Compound  Symmetry  Case  Method  Remark  Result  experiment
ordered SnTe0.25S1.75  -  two-dimensional crystal  DFT (r2SCAN)  -  length of lattice vector a 7.451 angstrom; thickness d from the bottommost to the topmost atom 3.336 angstrom  -
orthorhombic Cr2O3  Immm  -  DFT (r2SCAN)  not the ground state  length of lattice vector a 2.913 angstrom; unit cell dimension b 3.907 angstrom; length of lattice vector c 9.109 angstrom; crystal density 4.868 g/cm3; mean NN distance 1.985 angstrom; shortest nearest-neighbor distance 1.974 angstrom  Cr2O3 (eskolaite, R-3c): density 5.21 g/cm³ (298 K)
orthorhombic AgSbS  Pnma  nitrogen replacing sulfur (N_S), 1 out of 8  DFT (r2SCAN)  -  length of lattice vector a 12.25 angstrom; unit cell dimension b 4.216 angstrom; length of lattice vector c 6.072 angstrom; average distance from the impurity site to the 4 nearest atoms 2.146 angstrom; change in average atomic volume -3.796 %  -
tetragonal MnCo5  P4/mmm  -  DFT (PBEsol)  doubtful  length of lattice vector a 2.437 angstrom; length of lattice vector c 10.38 angstrom; crystal density 9.415 g/cm3; mean NN distance 2.432 angstrom; shortest nearest-neighbor distance 2.426 angstrom  -
Pb2HfTiO6  P-1  N substituting for O (site 6 of 6), 1 in 24  hybrid DFT (HSE06)  -  length of lattice vector a 3.907 angstrom; unit cell dimension b 9.169 angstrom; length of lattice vector c 9.458 angstrom; average distance from the impurity site to the 2 nearest atoms 2.198 angstrom; change in average atomic volume 1.223 %  -
trigonal Pd2In3  P-3m1  -  DFT (r2SCAN)  doubtful: the k-mesh, or the interpolation on it, may be too coarse  length of lattice vector a 4.565 angstrom; length of lattice vector c 5.532 angstrom  a = 4.537, c = 5.508 Å
orthorhombic BaYCuSe3  Cmcm  strontium replacing barium (Sr_Ba), 1 out of 6  DFT (r2SCAN)  -  length of lattice vector a 4.156 angstrom; unit cell dimension b 13.95 angstrom; length of lattice vector c 10.65 angstrom; average distance from the impurity site to the 6 nearest atoms 3.242 angstrom; change in average atomic volume -0.877 %  -
MgH4O2I2  C2/m  S substituting for I, 1 in 6  hybrid DFT (HSE06)  -  length of lattice vector a 10.13 angstrom; unit cell dimension b 8.877 angstrom; length of lattice vector c 4.198 angstrom; average distance from the impurity site to the 2 nearest atoms 2.562 angstrom; change in average atomic volume -2.752 %  -
tetragonal ScRh2Pt  P4/mmm  titanium replacing scandium (Ti_Sc), 1 out of 8  DFT (r2SCAN)  -  length of lattice vector a 3.935 angstrom; length of lattice vector c 3.870 angstrom; average distance from the impurity site to the 12 nearest atoms 2.726 angstrom; change in average atomic volume -0.687 %  -
MnFe2Ni9  Cmmm  -  DFT (r2SCAN)  -  length of lattice vector a 4.989 angstrom; unit cell dimension b 14.96 angstrom; length of lattice vector c 3.525 angstrom  -
pyrite-type PdF2  -  aluminum replacing palladium (Al_Pd), 1 out of 8  DFT (r2SCAN)  -  length of lattice vector a 5.265 angstrom; average distance from the impurity site to the 6 nearest atoms 1.826 angstrom; change in average atomic volume -1.530 %  -
cubic SrSiO3  Pm-3m  chromium replacing silicon (Cr_Si), 1 out of 8  DFT (r2SCAN)  -  length of lattice vector a 3.681 angstrom; average distance from the impurity site to the 6 nearest atoms 1.926 angstrom; change in average atomic volume 1.945 %  -
rock-salt ZnO  -  ruthenium replacing zinc (Ru_Zn), 1 out of 27  DFT (r2SCAN)  -  length of lattice vector a 4.272 angstrom; average distance from the impurity site to the 6 nearest atoms 2.166 angstrom; change in average atomic volume 0.298 %  -
trigonal GeS  P3m1  -  r2SCAN+rVV10  -  length of lattice vector a 3.465 angstrom; length of lattice vector c 4.531 angstrom; crystal density 3.689 g/cm3; mean NN distance 2.413 angstrom; average distance from S to its 3 nearest neighbors 2.413 angstrom  GeS (amorphous): density 3.31 g/cm³ (freshly precipitated powder)
rhombohedral VSnO2  R-3m  lead replacing tin (Pb_Sn), 25% Pb doping  DFT (r2SCAN)  -  length of lattice vector a 3.085 angstrom; length of lattice vector c 20.07 angstrom; average distance from the impurity site to the 2 nearest atoms 2.406 angstrom  -
Fe3SnC  Pm-3m  -  DFT (PBEsol)  -  length of lattice vector a 3.782 angstrom  a = 3.86 Å (perovskite)
orthorhombic RbGaH2  Pnma  germanium replacing gallium (Ge_Ga), 1 out of 16  DFT (r2SCAN)  -  length of lattice vector a 7.473 angstrom; unit cell dimension b 4.575 angstrom; length of lattice vector c 9.411 angstrom; average distance from the impurity site to the 2 nearest atoms 1.597 angstrom; change in average atomic volume 1.326 %  -
Bi2Se2Te  R3m  -  HSE06+D3  -  length of lattice vector a 4.210 angstrom; length of lattice vector c 30.04 angstrom; crystal density 7.602 g/cm3; mean NN distance 2.960 angstrom; average interlayer spacing 10.01 angstrom  Bi2Se2Te (skippenite, R-3m): density 7.94 g/cm³ (calculated from X-ray cell)
beta-NaFeO2-type MgSiN2  -  -  DFT (r2SCAN)  -  length of lattice vector a 5.269 angstrom; unit cell dimension b 6.447 angstrom; length of lattice vector c 4.982 angstrom  a = 5.272, b = 6.473, c = 4.986 Å (300 K, time-of-flight neutron powder diffraction, on the paper's own axes)
tetragonal Fe7Co5Ni2  P4/mmm  aluminum replacing cobalt (Al_Co) (site 2 of 3), 10% Al doping  DFT (r2SCAN)  -  length of lattice vector a 2.793 angstrom; length of lattice vector c 20.74 angstrom; average distance from the impurity site to the 8 nearest atoms 2.517 angstrom; change in average atomic volume 0.841 %  -
hexagonal Nb2CuAl3  P6_3/mmc  -  DFT (r2SCAN)  -  length of lattice vector a 5.123 angstrom; length of lattice vector c 7.952 angstrom; crystal density 6.069 g/cm3; mean NN distance 2.621 angstrom; average distance from Nb to its 16 nearest neighbors 2.986 angstrom  -
rhombohedral BaZnAl2  R-3m  -  DFT (r2SCAN)  -  length of lattice vector a 4.352 angstrom; length of lattice vector c 19.16 angstrom; crystal density 4.070 g/cm3; mean NN distance 2.841 angstrom; shortest nearest-neighbor distance 2.610 angstrom  -
trigonal Ba3HfTi2O9  P-3m1  -  DFT (PBEsol)  -  length of lattice vector a 5.698 angstrom; length of lattice vector c 6.986 angstrom  -
monoclinic ordered Hg0.375Zn0.625S0.5Se0.5  Pm  -  DFT (r2SCAN)  -  length of lattice vector a 9.614 angstrom; unit cell dimension b 4.023 angstrom; length of lattice vector c 9.695 angstrom  -